DFT results

We ran PET-OMAD-S (machine-learned potential) on Na4Au2SbAs (space group Amm2) (+1.5% biaxial strain in the (100) plane) and found that its volume per atom is 24.1 Å³ per atom.
When O2 Tc1 (space group P4$_2$/mnm, no. 136) is calculated with DFT (PBE), the volume per atom is 10.9 Å³ per atom.
We ran SevenNet-l3i5 (machine-learned potential) on Hf3 Mo2 N5 (space group Immm, no. 71) and found that its volume per atom is 11.3 Å³ per atom.
As measured, unstrained SiC (F-43m) has a volume of 10.35 Å³/atom (diffraction). We ran vdW-DF-cx on zinc-blende SiC (+3% strain applied along the [110] axis) and found that its volume per atom is 10.8 Å³ per atom.
In the lab, NbO2 (I41/a) shows a volume of 11.69 Å³/atom (diffraction). We ran PET-OMat-S (machine-learned potential) on rutile NbO$_2$ (space group P4$_2$/mnm, no. 136) and found that its volume per atom is 12.3 Å³ per atom.
We ran PET-OMat-S (machine-learned potential) on FeCo2Ni (space group R-3m) and found that its volume per atom is 11.0 Å³ per atom.
When CsCl (Fm-3m) is measured, the volume is 43.24 Å³/atom (diffraction). We ran r2SCAN meta-GGA on rock-salt CsCl and found that its volume per atom is 43.0 Å³ per atom.
When O6 Pb2 Ta1 Ti1 (space group P4/mmm, no. 123) (+0.8% strain applied along the [110] axis) is calculated with MACE-MPA-0 (machine-learned potential), the volume per atom is 13.3 Å³ per atom.
When Al1 As2 Ga1 (space group P3m1, no. 156) is calculated with GFN1-xTB (tight binding), the volume per atom is 22.8 Å³ per atom.
We ran rSCAN on Se2 Sn3 Te1 (space group P-3m1, no. 164) and found that its volume per atom is 28.8 Å³ per atom.
We ran SevenNet-0 (machine-learned potential) on Al1 Cu2 Ga1 O4 (space group P-3m1, no. 164) (+0.5% strain applied along the [11-20] axis) and found that its volume per atom is 10.8 Å³ per atom.
We ran revPBE on Mg2AuAg (space group Fm-3m) (-1.5% biaxial strain in the (111) plane) and found that its volume per atom is 18.3 Å³ per atom.
As measured, unstrained BN (F-43m) has a volume of 5.91 Å³/atom (diffraction). When zinc-blende BN ((001)-plane biaxial strain: -2%) is calculated with DFT (PBE), the volume per atom is 5.8 Å³ per atom.
Measurements on Al1 Nb1 Ru2 (Fm-3m) find a volume of 14.43 Å³/atom (diffraction). When Al1 Nb1 Ru2 (space group Fm-3m, no. 225) is calculated with rSCAN, the volume per atom is 14.6 Å³ per atom.
When Hf2Si2SeS (space group P4mm) (+1% uniaxial strain along [001]) is calculated with DFT (PBE), the volume per atom is 17.7 Å³ per atom.
When GaBP2 (space group P3m1) is calculated with DFT (PBEsol), the volume per atom is 15.6 Å³ per atom.
When C3 Nb2 Ta1 (space group P-3m1, no. 164) is calculated with SevenNet-0 (machine-learned potential), the volume per atom is 11.4 Å³ per atom.
We ran WC on Al2AsSb (space group P3m1) (+4.5% uniaxial strain along [1-100]) and found that its volume per atom is 26.5 Å³ per atom.
Experiment gives unstrained Cu2MnSn (Fm-3m) a volume of 14.72 Å³/atom (diffraction). We ran DFT (PBEsol) on Cu2MnSn (space group Cmcm) (-2.25% biaxial strain in the (100) plane) and found that its volume per atom is 14.0 Å³ per atom.
Experiment gives La3 Nb1 O7 (Cmcm) a volume of 15.01 Å³/atom (diffraction). When La3 Nb1 O7 (space group Cmcm, no. 63) is calculated with DFT (PBE), the volume per atom is 15.2 Å³ per atom.
When Co4HfZrSi4 (space group C2/m) (+1% uniaxial strain along [100]) is calculated with DFT (PBEsol), the volume per atom is 13.1 Å³ per atom.
We ran WC on Bi2 Ge1 Se2 Te2 (space group Imm2, no. 44) and found that its volume per atom is 30.8 Å³ per atom.
We ran DFT-LDA on Al1 Ga1 N2 (space group P3m1, no. 156) and found that its volume per atom is 10.7 Å³ per atom.
When sulvanite-type Cu$_3$NbTe$_4$ is calculated with DFT-LDA, the volume per atom is 24.1 Å³ per atom.